First-principles data

Within r²SCAN, Zn₆InO₈ (zinc indium oxide) (space group Fm3̄m) (on the lattice of Cu6InO8) is found to have a calculated energy band gap of 0.00 eV. Zr3MoC4 (space group I4/mmm) (on the lattice of Ti3MoC4) was studied in HISS, where its calculated energy band gap equals 0.00 eV. Ga₂S₂Te (space group I4₁md) (-3% biaxial strain in the (110) plane) was studied in PBEsol+D3(BJ), where its calculated energy band gap equals 1.96 eV. Cu₂SiS₂Te (space group Imm2) (on the lattice of Cu2GeS2Te) was studied in GW (G0W0 from HSE06), where its calculated energy band gap equals 1.45 eV. AsS₂ (space group C2/m) (+2% uniaxial strain along [010], other dimensions held) was studied in r2SCAN+D3(BJ), where its calculated energy band gap equals 0.98 eV. In the lab, unstrained WP2 (Cmc21) shows a band gap of 0 eV (a metal, no gap). tungsten diphosphide (WP₂) (space group C2/m) (+3.38% shear strain between [010] and [100]) was studied in HSE06, where its calculated energy band gap equals 0.00 eV. Within LDA, intermetallic TiTaIrCo₅ (space group Pmm2) is found to have a calculated energy band gap of 0.00 eV. Within LDA+SOC, YPt2Ge2 (space group P4/nmm) is found to have a calculated energy band gap of 0.00 eV. Within N12, BaGa₂Al₂O₇ (barium gallium aluminum oxide) (space group R32) is found to have a calculated energy band gap of 3.13 eV. Within revTPSS, Na2LiWO3F3 (space group R3) is found to have a calculated energy band gap of 4.52 eV. Within HSEsol, Ti₆Sn₂As (titanium tin arsenide) (space group P6̄2m) is found to have a calculated energy band gap of 0.00 eV. WAu4 (space group I4/m) (+1% uniaxial strain along [100]) was studied in r²SCAN, where its calculated energy band gap equals 0.00 eV. 4H-germanium (+3% shear strain between [11-20] and [1-100]) was studied in GFN1-xTB (tight binding), where its calculated energy band gap equals 0.00 eV. BaYLiTe₃ (barium yttrium lithium telluride) (space group P2₁/m) was studied in HSE06, where its calculated energy band gap equals 1.57 eV. Within PBEsol+D3, C22H12S2 (space group P21) is found to have a calculated energy band gap of 1.49 eV. Within GW (G0W0 from HSE06), C₃HClS₃ (space group P2₁/c) is found to have a calculated energy band gap of 4.27 eV.